Simulation summary

| Formula | Symmetry | System | Theory | Remark | Result | lab value |
|---|---|---|---|---|---|---|
| PtAl | P3m1 | - | PBE | - | volume 15 Å³ per atom | - |
| Cd3MnS4 | Pmm2 | - | PBEsol | - | formation energy -0.6 eV per atom | - |
| HfZr3S8 | P1 | - | PBE0@PBE | - | computed smallest direct gap 2.686 eV | - |
| CuGaCl4 | P2/m | - | PBE+D3(BJ) | - | bulk modulus 22 GPa | - |
| CuPt-ordered InAlP2 | - | - | PBE | - | volume 23 Å³ per atom | - |
| Ta3VS10 | P-4 | - | PBE | doubtful: it relaxed to a cell whose proportions differ from the given one's by over 8% | computed smallest direct gap 0.540 eV | - |
| AuAlI4 | R-3m | pressure: 0.5 GPa | PBE+D3(BJ) | - | volume 30 Å³ per atom | - |
| YNbO4 (yttrium niobate) | I41/a | fixed YVO4 cell | PBEsol | - | mean distance to the nearest neighbour 1.927 Å; mean distance from the Nb site to its 4 nearest neighbours 1.861 Å | - |
| Hf3ZrN2 | Amm2 | at 15 GPa | LDA | - | computed band gap 0.0 eV | - |
| orthorhombic tridymite (silica) | C2221 | - | revPBE+D3(BJ) | - | volume 13 Å³ per atom | volume = 15.08 Å³/atom (diffraction) |
| CoCu3 | R-3m | - | MACE-MPA-0 (machine-learned potential) | - | lowest optical phonon at the zone centre (negative if imaginary) 79.35 cm⁻¹ | - |
| Ga6AsN5 | P31m | - | SevenNet-0 (machine-learned potential) | without LO-TO splitting | highest zone-center phonon frequency 477 cm⁻¹ | - |
| HfSiC2 | R3m | - | PBEsol | doubtful: the cell is unstable against strain in DFT | elastic constant C11 295.0 GPa; elastic constant C12 97.24 GPa; elastic constant C13 99.33 GPa; elastic constant C33 373.8 GPa; elastic constant C44 -10.74 GPa | - |
| Sn3Si5 | Pm | - | PBE | - | density 3.988 g/cm³; mean distance to the nearest neighbour 2.455 Å; lattice constant a 7.241 Å; lattice constant b 4.181 Å; lattice constant c 7.245 Å; β of the conventional cell 109.5 ° | - |
| Ni6InAs | P4/mmm | - | PBE | doubtful | density of states within about 0.2 eV of the Fermi level 0.629 states/eV per atom | - |
| Ti3CN2 | P-3m1 | - | PET-OMAD-S (machine-learned potential) | - | elastic constant C44 199.0 GPa; Poisson's ratio (Hill average) 0.228; longitudinal speed of sound in a polycrystal 9.633 km/s; transverse speed of sound in a polycrystal 5.719 km/s; elastic Debye temperature 891.3 K | - |
| W3MoS8 | P-6m2 | uniaxially strained by +0.5% along [1-100] | GFN1-xTB (tight binding) | - | lowest optical phonon at the zone centre (negative if imaginary) 14.66 cm⁻¹ | - |
| CoNi3Si8 | Pm-3m | -0.5% (111) biaxial strain | PBE | doubtful | density of states within about 0.4 eV of the Fermi level 0.184 states/eV per atom | - |
| VW | R-3m | - | PBEsol | - | density 13.56 g/cm³; mean distance to the nearest neighbour 2.624 Å; lattice constant a 8.713 Å; lattice constant c 5.247 Å | - |
| HfCl4 (hafnium tetrachloride) | P2/c | - | PBE | - | mean electron effective mass 2.59 electron masses | - |
| BaBiO2Br | I4mm | uniaxially strained by -2% along [110] | PBEsol | - | volume 22 Å³ per atom | - |
| Pb2ZrTiO6 (PZT 50/50) | R3m | -0.5% (0001) biaxial strain | PBEsol | - | computed band gap 2.6 eV | - |
| cubic LaAlO3 | Pm-3m | +3.38% shear strain between [001] and [110] | PET-MAD-S 1.6 (machine-learned potential) | - | lowest optical phonon at the zone centre (negative if imaginary) 134.1 cm⁻¹ | - |
| TiCo2Hg | Fm-3m | fixed TiCo2Sn cell | PET-OMat-S (machine-learned potential) | - | bulk modulus 149 GPa | - |